DFT results

Within HSE06@PBE, monoclinic indium aluminum gallium oxide (In2AlGaO6) in Cm, #8 (-4.5% (100) biaxial strain) is found to have a calculated minimum vertical band gap of 3.964 eV.
Within HSE06, Ga2AlPAs2 in P3m1 is found to have a calculated minimum vertical band gap of 1.990 eV.
fluorite-type silica in Fm-3m, #225 was studied in PBE0@PBE, where its calculated minimum vertical band gap equals 4.388 eV. As measured, SiO2 (P42/mnm) has an optical gap of 8.75 eV (single crystal, 290 K, optical absorption threshold).
trigonal cadmium zinc oxide (CdZn5O6) in P3m1, #156 (-0.5% (0001) biaxial strain) was studied in HSE06@PBE, where its calculated minimum vertical band gap equals 1.710 eV.
Mg3AsH3 in Pm-3m (on the lattice of Mg3PH3) was studied in HSE06@PBE, where its calculated minimum vertical band gap equals 3.427 eV.
Within HSE06@PBE, orthorhombic Cs2Pt3S2Se2 in Fmm2, #42 is found to have a calculated minimum vertical band gap of 2.513 eV.
titanium dioxide(B) (under uniaxial strain of +3.6% in the [001] direction, other dimensions fixed) was studied in AM05, where its calculated minimum vertical band gap equals 2.877 eV. As measured, unstrained TiO2 (anatase, I41/amd) has a smallest direct gap of 3.5 eV.
Within HSEsol, rhombohedral Ge7Si3 in R3m, #160 (+1.6% (10-10) biaxial strain) is found to have a calculated minimum vertical band gap of 0.840 eV.
rhombohedral lead bromide (PbBr2) in R-3m, #166 (initial symmetry R-3m, configuration 1) was studied in HSE06@PBE, where its calculated minimum vertical band gap equals 3.286 eV. As measured, PbBr2 (Pnma) has an optical gap of 3.97 eV (8 K, polarized reflectance).
HfSnO4 in P-4m2 was studied in GW (G0W0 from PBE), where its calculated minimum vertical band gap equals 3.332 eV.
orthorhombic SnSiO4 in Cmmm, #65 (+2.25% shear deformation between [001] and [010]) was studied in HSE06@PBE, where its calculated minimum vertical band gap equals 4.174 eV.
trigonal Mo4SeTe7 in P3m1, #156 was studied in HSE06@PBE, where its calculated minimum vertical band gap equals 1.051 eV.